compound	space group	theory	mean atomic volume [Å³ per atom]	measured
MnTe	P4/nmm	r2SCAN+rVV10	28.8	MnTe (P63/mmc): volume 25.08 Å³/atom (diffraction)
Ag3O4Ru	P-1, #2	DFT (r2SCAN)	13.5	Ag3O4Ru (P4122): volume 13.28 Å³/atom (293 K, diffraction)